PBE gives GaB4N4P (space group R3m) a near-Fermi-level density of states (DOS, window half-width ≈ 0.2 eV) of 0.036 states/eV per atom.

Measurements on CoPd (alloy, Fm-3m) find an ordered moment of 2 μB (for Co, neutron diffuse scattering). revTPSS predicts that CoPd (space group P-6m2, #187) has a near-Fermi-level density of states (DOS, window half-width ≈ 0.2 eV) of 0.948 states/eV per atom, a Fermi-surface average of v$_{F}$ of 3.580 10⁵ m/s, a spin polarization near the Fermi level of -72.22 % and a maximum local spin moment of 1.934 μ_B.

revPBE predicts that orthorhombic PtSi (space group Pnma) has a near-Fermi-level density of states (DOS, window half-width ≈ 0.2 eV) of 0.232 states/eV per atom.

PBE gives L10 AuAg (space group P4/mmm) (-3% uniaxial strain along [100]) a near-Fermi-level density of states (DOS, window half-width ≈ 0.2 eV) of 0.274 states/eV per atom, a Fermi-surface average of v$_{F}$ of 12.80 10⁵ m/s and a uniaxial tensile stress (negative in compression) of -3.365 GPa.

r2SCAN gives LaYTi$_{2}$O$_{6}$ (space group P-3m1, #164) (remark: doubtful) a near-Fermi-level density of states (DOS, window half-width ≈ 0.2 eV) of 0.395 states/eV per atom and a spin polarization near the Fermi level of 38.52 %.

LAK gives LaMnAl2 (space group P4/mmm) a near-Fermi-level density of states (DOS, window half-width ≈ 0.2 eV) of 0.638 states/eV per atom, a Fermi-surface average of v$_{F}$ of 4.169 10⁵ m/s, a spin polarization near the Fermi level of -45.05 % and a maximum local spin moment of 3.335 μ_B.

Measurements on Pd (Fm-3m) find a shear modulus of 43 GPa (polycrystal, coarse-grained, fully dense), a Young's modulus of 112 GPa, a C11 of 227.1 GPa (cubic, single crystal) and a C12 of 173 GPa (single crystal, 298 K). PBEsol gives face-centered cubic Pd a near-Fermi-level density of states (DOS, window half-width ≈ 0.2 eV) of 2.126 states/eV per atom, a Fermi-surface average of v$_{F}$ of 2.945 10⁵ m/s, a shear modulus (VRH average) of 52.05 GPa, a Young's modulus (Voigt–Reuss–Hill average) of 143.9 GPa, a c$_{11}$ of 243.5 GPa and a c$_{12}$ of 184.6 GPa.

MS2 predicts that La$_{2}$NiVO$_{6}$ (space group P4/mmm, #123) has a near-Fermi-level density of states (DOS, window half-width ≈ 0.2 eV) of 0.237 states/eV per atom, a spin polarization near the Fermi level of 99.87 % and a maximum local spin moment of 1.421 μ_B.

AM05+U gives NiHgF3 (space group Pm-3m) a near-Fermi-level density of states (DOS, window half-width ≈ 0.2 eV) of 0.427 states/eV per atom, a spin polarization near the Fermi level of 6.80 % and a maximum local spin moment of 1.862 μ_B.

r2SCAN predicts that Sb$_{2}$AlAs$_{3}$ (space group I-4m2, #119) (with the lattice vectors of In$_{2}$AlAs$_{3}$) has a near-Fermi-level density of states (DOS, window half-width ≈ 0.2 eV) of 0.388 states/eV per atom.

PBE predicts that Ti$_{2}$MoPtSi$_{4}$ (space group Pm, #6) has a near-Fermi-level density of states (DOS, window half-width ≈ 0.2 eV) of 0.656 states/eV per atom.

WC gives HfWCSi (space group R3m, #160) (-1.6% equibiaxial strain in (0001)) a near-Fermi-level density of states (DOS, window half-width ≈ 0.2 eV) of 0.433 states/eV per atom and a Fermi-surface average of v$_{F}$ of 3.745 10⁵ m/s.